Lu2Hf5N8 [I4/mmm]; r2SCAN; contrast of the reflectance between polarisations at 633 nm: 5 points; mean ε2 of the transitions between bands from 800 to 2500 nm: 1.1; mean absorption of a small sphere in water from 700 to 1350 nm: 30.5 μm² per μm³; mean absorption of a small sphere in water from 400 to 700 nm: 6.7 μm² per μm³
MgTiSb2O8 [Cmmm]; r2SCAN; net moment: 0.0 μB/atom
W<sub>2</sub>TaNaSi<sub>6</sub>N<sub>12</sub> [P6<sub>3</sub>/mcm, No. 193]; r2SCAN; energy of formation: -1.2 eV/atom
BaAu2S2 [I41/amd]; r2SCAN+rVV10; density: 7.52 g/cm³; energy above competing phases: -37 meV/atom; cohesive energy: 4.27 eV/atom
Nb<sub>6</sub>Mn<sub>3</sub>O<sub>11</sub> [P-3m1, No. 164]; r2SCAN+U; density: 6.08 g/cm³; energy above competing phases: -39 meV/atom
Zn<sub>8</sub>Si<sub>18</sub>O<sub>47</sub>B<sub>2</sub> [C2, No. 5], compare: mixture; PBEsol against the same mixture relaxed again; energy in PBEsol above the mixture of its competing phases: 32 meV per atom
PdBaS [P2<sub>1</sub>3, No. 198]; PBEsol; density: 6.55 g/cm³; energy above competing phases: 181 meV/atom
Sc2NF3 [R-3m]; r2SCAN; density: 3.89 g/cm³; energy above competing phases: 232 meV/atom; cohesive energy: 5.91 eV/atom
PtLiSe [F-43m, No. 216]; r2SCAN+rVV10; energy of formation: -0.5 eV/atom
LaPbNaTe<sub>3</sub> [Imm2, No. 44]; r2SCAN+rVV10; volume: 34 Å³/atom
GaInSe<sub>3</sub> [Cc, No. 9]; r2SCAN+rVV10; shear modulus: 18 GPa; Young's modulus: 47 GPa
InTa(CN2)F4 [I-4m2]; HSE06; volume: 24 Å³/atom
KSbSe<sub>2</sub> [Cc, No. 9]; r2SCAN+rVV10; volume: 33 Å³/atom; vs expt.: KSbSe2 (P-1): volume = 30.48 Å³/atom (diffraction)
Sc<sub>5</sub>MgS<sub>6</sub> [P-3m1, No. 164]; r2SCAN; density: 3.45 g/cm³; energy above competing phases: 26 meV/atom; cohesive energy: 5.32 eV/atom; states at Fermi level: 0.50 per eV per atom
Ca3GeSe4 [R-3m]; r2SCAN+rVV10 with the gap of HSE06, with independent particles; film's extinction coefficient k at 193 nm: 1.82; film's refractive index n at 193 nm: 1.39
MgSb2Te4 [R-3m], temperature: 300, bands: hse06, carriers: electrons, doping: 19; strained cells' stresses (r2SCAN+D4); longitudinal modulus, as AMSET was given it: 52 GPa
CaSiAs<sub>2</sub> [I-42d, No. 122]; HSE06; calculated least direct gap: 2.09 eV
AuCu<sub>9</sub>Ca<sub>2</sub> [P-6m2, No. 187]; r2SCAN; resistivity at 300 K of a square wire 8 nm wide in r2SCAN: 12.0 μΩ cm
ThLa<sub>3</sub>Si<sub>8</sub> [P6/mmm, No. 191], spin-orbit: if heavy; Eliashberg theory (on r2SCAN's linear response, with PBEsol's spin-orbit correction); coherence length without defects in r2SCAN, with any correction for spin-orbit coupling: 43 nm; spread of the superconducting gap over the Fermi surface in r2SCAN, with any correction for spin-orbit coupling: 27 %; product of λ and the phonons' mean square energy in r2SCAN, with any correction for spin-orbit coupling: 575 meV²
HgTaO3 [I4122]; r2SCAN; bulk modulus: 129 GPa
Ca<sub>2</sub>TeBr<sub>2</sub> [R3m, No. 160]; HSE06+D3; calculated band gap: 3.2 eV
Sn<sub>3</sub>Ca<sub>4</sub>S<sub>5</sub> [I4/mmm, No. 139]; r2SCAN+rVV10; width of the hyperbolic range of photon energy: 0.55 eV; chroma C*: 3; lightness L*: 68; redness a*: -1; yellowness b*: -3; least plasma energy over polarisations: 0.04 eV
Mg<sub>3</sub>B<sub>4</sub>O [R-3m, No. 166]; r2SCAN; energy of formation: -0.8 eV/atom
Zr<sub>2</sub>N [P4<sub>2</sub>/mnm, No. 136], (111) facet; PBEsol; surface energy: 2.2 J/m2
2H-MoTe2 [P63/mmc]; rev-vdW-DF2; volume: 25 Å³/atom; vs expt.: volume = 24.96 Å³/atom (diffraction)
monoclinic TaS3 [P21/m]; vdW-DF3-opt2; density: 6.23 g/cm³; energy above competing phases: -69 meV/atom; states at Fermi level: 0.11 per eV per atom; vs expt.: density = 6.2 g/cm³ (monoclinic, X-ray diffraction)
Ca5MnCl12 [C2/m]; r2SCAN+U+rVV10; calculated band gap: 4.8 eV
orthorhombic W<sub>3</sub>Y<sub>2</sub>O<sub>12</sub>; r2SCAN; electronic permittivity: 2.65; lowest optical vibration at Γ: 30 cm⁻¹; highest vibration at Γ, with the longitudinal shift: 1019 cm⁻¹
InV3O8 [P1]; HSE06 (remark: without scattering by spins); lattice thermal conductivity along a at 300 K by the Boltzmann equation in HSE06: 3.95 W/(m K); lattice thermal conductivity along b at 300 K by the Boltzmann equation in HSE06: 3.92 W/(m K); lattice thermal conductivity along c at 300 K by the Boltzmann equation in HSE06: 2.74 W/(m K); mean lattice thermal conductivity with one isotope of each element at 300 K by the Boltzmann equation in HSE06: 3.60 W/(m K); lattice thermal conductivity in its best direction at 300 K by the Boltzmann equation in HSE06: 4.30 W/(m K)
VGaNa<sub>3</sub>O<sub>4</sub> [P3m1, No. 156]; r2SCAN; mean absorption of a small sphere in water from 700 to 1350 nm: 28.9 μm² per μm³; mean absorption of a small sphere in water from 400 to 700 nm: 3.7 μm² per μm³
Tc<sub>4</sub>VTi [P4/mmm, No. 123], (111) facet; PBEsol; surface energy: 3.2 J/m2
Al<sub>2</sub>GaFeO<sub>6</sub> [R3, No. 146], temperature: 300, grain: 20; Boltzmann equation in r2SCAN+U (remark: without scattering by spins); mean lattice thermal conductivity at 300 K by the Boltzmann equation in r2SCAN+U: 15.56 W/(m K); lattice thermal conductivity in its worst direction at 300 K by the Boltzmann equation in r2SCAN+U: 15.13 W/(m K); ratio of the best direction's lattice thermal conductivity to the worst's at 300 K by the Boltzmann equation in r2SCAN+U: 1.09; mean lattice thermal conductivity in r2SCAN+U at 300 K in grains of 20 nm: 4.9 W/(m K)